DFT results

MgLa2CoCd in P4/mmm was studied in mBEEF, where its formation energy from the elements equals -0.2 eV atom⁻¹.

Within PET-MAD-S 1.6 (machine-learned potential), tetragonal NbRu4Al3 in I4/mmm, No. 139 is found to have a formation energy from the elements of -0.7 eV atom⁻¹.

Within SCAN+rVV10, tetragonal In2Au4SbAs in I4/mmm, No. 139 is found to have a formation energy from the elements of -0.2 eV atom⁻¹.

PtPd2NiGe4 in Pm was studied in r²SCAN, where its formation energy from the elements equals -0.4 eV atom⁻¹.

Within WC, orthorhombic MgPb2ZnTe4 in Pmm2, No. 25 is found to have a formation energy from the elements of -0.3 eV atom⁻¹.

C6H14N2Te10 in P-1 was studied in HSE06+D3(BJ), where its formation energy from the elements equals 0.3 eV atom⁻¹.

Within HSE, rhombohedral Ca2TaZrO6 in R3, No. 146 (remark: doubtful: it includes the strain energy of another functional's geometry) is found to have a formation energy from the elements of -3.1 eV atom⁻¹.

Within PET-MAD-S 1.6 (machine-learned potential), monoclinic PbSi5Se8 in C2/m, No. 12 (remark: doubtful: it includes the strain energy of another functional's geometry) is found to have a formation energy from the elements of -0.1 eV atom⁻¹.

Within rVV10, tetragonal Nb5S2 in I4/mmm, No. 139 is found to have a formation energy from the elements of -0.6 eV atom⁻¹.

Within PET-OMAD-S (machine-learned potential), orthorhombic HfV3CN2 in Imm2, No. 44 is found to have a formation energy from the elements of -1.0 eV atom⁻¹.

monoclinic Sr3Mg2Sb4 in C2/m, No. 12 was studied in GGA-PBEsol, where its formation energy from the elements equals -0.8 eV atom⁻¹.

Ir2Co5Ni3 in P3m1 was studied in r²SCAN, where its formation energy from the elements equals 0.0 eV atom⁻¹.

monoclinic C18H10Cl2O2Se2 in P2_1/c, No. 14 was studied in r²SCAN+D4, where its formation energy from the elements equals -0.1 eV atom⁻¹.

monoclinic GaTeS in P2_1/c, No. 14 was studied in r²SCAN, where its formation energy from the elements equals -0.5 eV atom⁻¹.

Measurements on MgSb2O6 (bystromite (tetragonal), P42/mnm) find a formation enthalpy of -1743 kJ/mol (powder, 298.15 K, high-temperature oxide melt solution calorimetry). Within HSE, trigonal magnesium antimonate (MgSb2O6) in P-31m, No. 162 is found to have a formation energy from the elements of -1.8 eV atom⁻¹.

Within r²SCAN-L, Pt3TeSe5 in R3 (remark: doubtful: it includes the strain energy of another functional's geometry) is found to have a formation energy from the elements of -0.4 eV atom⁻¹.

trigonal Sr2SeI2 in P-3m1, No. 164 was studied in rev-vdW-DF2, where its formation energy from the elements equals -2.1 eV atom⁻¹.

cubic SrCd5 in F-43m, No. 216 was studied in r²SCAN, where its formation energy from the elements equals -0.2 eV atom⁻¹.

Within r²SCAN+D3(BJ), triclinic C16H11IS in P1, No. 1 is found to have a formation energy from the elements of 0.0 eV atom⁻¹.

tetragonal Ce2Ir3PdSi4 in P-4m2, No. 115 was studied in HSE (remark: doubtful), where its formation energy from the elements equals -1.3 eV atom⁻¹.

Within GGA-PBEsol, ZrW2C2 in Immm is found to have a formation energy from the elements of -0.4 eV atom⁻¹.

Within GGA-PBEsol, monoclinic Pb3SeSI2 in Cm, No. 8 is found to have a formation energy from the elements of -0.6 eV atom⁻¹.

HfMn2P2 in I4/mmm was studied in SevenNet-l3i5 (machine-learned potential) (remark: doubtful: it relaxed to a cell whose proportions differ from the given one's by over 8%), where its formation energy from the elements equals -0.9 eV atom⁻¹.

monoclinic ordered Sr0.5Ca0.5N2 in C2, No. 5 was studied in GGA-PBEsol, where its formation energy from the elements equals -0.6 eV atom⁻¹.